{"compound": "CuNiCo", "space_group": "C2, No. 5", "method": "EAM (force field)", "average volume per atom [Å3/atom]": 11.3}
{"compound": "AlBN2", "space_group": "P-6m2, No. 187", "method": "PBE+D3(BJ)", "average volume per atom [Å3/atom]": 12.2}
{"compound": "B2 RuAl", "system": "keeping the TiRu lattice", "method": "PBE", "mean nearest-neighbour distance [angstrom]": 2.668, "avg. NN distance at the Al site (8 neighbors) [angstrom]": 2.668}
{"compound": "SiSn", "space_group": "R-3m", "method": "optB88-vdW", "transverse elastic wave velocity in the polycrystal [km/s]": 2.395, "Debye characteristic temperature from elastic data [K]": 260.6}
{"compound": "CaMg4Sc", "space_group": "F-43m", "method": "PBE+U", "average volume per atom [Å3/atom]": 25.7}
{"compound": "Pb2ZrTiO6 (PZT 50/50)", "space_group": "Pmm2, No. 25", "method": "r2SCAN", "formation energy per atom [eV/atom]": -2.62}
{"compound": "FeSe (iron selenide)", "system": "2D sheet", "method": "LDA", "remark": "doubtful", "E_vac − E_F [eV]": 4.54}
{"compound": "Heusler AlCo2V", "method": "PBEsol", "average volume per atom [Å3/atom]": 11.5}
{"compound": "α-lead fluoride", "space_group": "Pnma, No. 62", "method": "PBEsol", "average volume per atom [Å3/atom]": 15.8, "expt.": "volume = 15.91 Å³/atom (diffraction)"}
{"compound": "Au7GeSi", "space_group": "P3m1, No. 156", "method": "PBE", "crystal density [g/cm3]": 15.17, "mean nearest-neighbour distance [angstrom]": 2.706, "unit-cell parameter a [angstrom]": 4.726, "lattice parameter c [angstrom]": 8.373, "mean distance between the Au site and its first-shell neighbors [angstrom]": 2.967}
{"compound": "wurtzite AlP", "space_group": "P63mc", "method": "MACE-MPA-0 (machine-learned potential)", "isotropic shear modulus μ (Hill approximation) [GPa]": 43.05, "polycrystalline Young's modulus (Hill) [GPa]": 111.7, "C11 [GPa]": 152.6, "C12 [GPa]": 69.26, "C13 [GPa]": 50.72, "C33 [GPa]": 180.5}
{"compound": "Ta3NbSi4", "space_group": "Pmmm, No. 47", "method": "PET-OMat-S (machine-learned potential)", "average volume per atom [Å3/atom]": 15.9}